DFT results

Fe4NiPd2Au in P4/mmm, #123 by DFT (r2SCAN) -> formation energy from the elements -0.06 eV atom⁻¹
Y2Mg7S10 in C2/m, #12 by hybrid DFT (HSE06) -> formation energy from the elements -1.76 eV atom⁻¹
Ni8Zn5Sn3 in Pm-3m, #221 by DFT (r2SCAN) -> formation energy from the elements -0.17 eV atom⁻¹
cubic perovskite cesium cadmium fluoride in Pm-3m, #221 by PBE0 -> formation energy from the elements -2.58 eV atom⁻¹
chromium arsenate in P2_1/c, #14 by r2SCAN+U -> formation energy from the elements -1.83 eV atom⁻¹; vs experimental value: CrAsO4 (phase not stated): formation enthalpy -1062.1 kJ/mol (298.15 K)
AgSbCl in P-3m1, #164 by r2SCAN+rVV10 -> formation energy from the elements -0.39 eV atom⁻¹
marcasite-type NiSe2 in Pnnm by DFT (r2SCAN) -> formation energy from the elements -0.32 eV atom⁻¹; vs experimental value: NiSe2 (Pa-3): formation enthalpy -109 kJ/mol (give or take 0.044, at 298 K)
NaCl-type samarium bismuthide by r2SCAN+rVV10 -> formation energy from the elements -1.19 eV atom⁻¹; vs experimental value: formation enthalpy -215.9 kJ/mol (powder, 300 K, direct isoperibolic reaction calorimetry)
BaLaMgSbO6 in P2_1/m, #11 by DFT (r2SCAN) -> formation energy from the elements -2.85 eV atom⁻¹
KZnN in P4/nmm, #129 by r2SCAN+rVV10 -> formation energy from the elements -0.02 eV atom⁻¹
LiAgSe in C2/m by DFT (r2SCAN) -> formation energy from the elements -0.77 eV atom⁻¹
CrGeO4 in Pmn2_1, #31 by r2SCAN+U -> formation energy from the elements -1.99 eV atom⁻¹
Co9P in R32, #155 by DFT (r2SCAN) -> formation energy from the elements -0.02 eV atom⁻¹
La3SbSe6 in Pm by r2SCAN+D4 -> formation energy from the elements -1.73 eV atom⁻¹
CaY2V2O8 in P-421m by r2SCAN+U -> formation energy from the elements -3.20 eV atom⁻¹
VSiO3(PO4) in P1, #1 by r2SCAN+U -> formation energy from the elements -2.50 eV atom⁻¹